Calculated properties

At the r2SCAN level, As substituting for O (next to 1 Ru) in layered perovskite Sr2RuO4 (space group I4/mmm) (1 in 20) shows a DOS within ~0.4 eV of EF of 0.586 states/eV per atom. According to r2SCAN, the (100) surface of Hf2CuGa2 (space group P4/mbm) (9.5 Å film) has a vacuum work function of 4.03 eV. At the LDA level, the point defect Hf(V) in vanadium molybdenum silicide (V2MoSi) (space group P42/mmc, tetragonal) (1 in 16) (remark: doubtful: it includes the strain energy of another functional's geometry) shows a substitutional energy of 0.87 eV. According to r²SCAN+SOC, the neutral point defect V(Rh) in Y-Rh-Au compound Y5Rh2Au (space group Fmmm, orthorhombic) (32-atom cell) has a DOS within ~0.4 eV of EF of 0.882 states/eV per atom. At the HSE06 level, the point defect Sr(Ba) in Ba-Ca-Ir compound BaCa3Ir (space group R-3m, rhombohedral) (1 in 7) shows a DOS within ~0.4 eV of EF of 0.614 states/eV per atom. At the HSE06 level, the neutral point defect V(Sb) (site 2 of 4) in gallium aluminum antimonide (Ga3AlSb4) (space group Pm, monoclinic) (32-atom cell) shows a calculated highest occupied to lowest unoccupied eigenvalue gap of 0.000 eV. According to vdW-DF-cx, a neutral Sb vacancy (next to 3 Al and 1 Ga) in GaAl4Sb5 (space group I-4) (30-atom cell) has a calculated widest band gap in the vicinity of the Fermi level of 0.243 eV and a calculated highest occupied to lowest unoccupied eigenvalue gap of 0.000 eV. As measured, Al0.8Ga0.2Sb (alloy, F-43m) has a band gap of 1.49 eV (300 K, cast ingot, p-type 8.6e17 to 2.8e18 cm-3, optical). According to BEEF-vdW, the point defect Li(Te) (site 3 of 5) in gallium telluride (Ga7Te10) (space group R32, rhombohedral) (1 in 20) (remark: doubtful: it includes the strain energy of another functional's geometry) has a substitutional energy of 0.04 eV. At the HSE06 level, the neutral point defect V(Ag) (next to 7 Ag, 2 Au and 2 Sn) in Au-Ag-Sn compound Au3Ag7Sn (space group P3m1, trigonal) (33-atom cell) shows a DOS within ~0.4 eV of EF of 0.241 states/eV per atom. At the HSE06 level, the (110) surface of Zr-Ni-Sn compound ZrNi2Sn (space group Fm-3m, cubic) (8.8 Å film) shows a vacuum work function of 4.05 eV. According to PBEsol, the (100) surface of Sc4Ge2O (space group I4/mmm, tetragonal) (6.2 Å film) has a specific surface energy of 1.40 J/m². According to TM, LiCaMgSiN3 (space group C2/m) has a calculated widest band gap in the vicinity of the Fermi level of 2.958 eV and a calculated highest occupied to lowest unoccupied eigenvalue gap of 2.958 eV. Experiment gives LiCaMgSiN3 (C2/m) a band gap of 4.6 eV (powder, doped, UV/vis reflectance edge).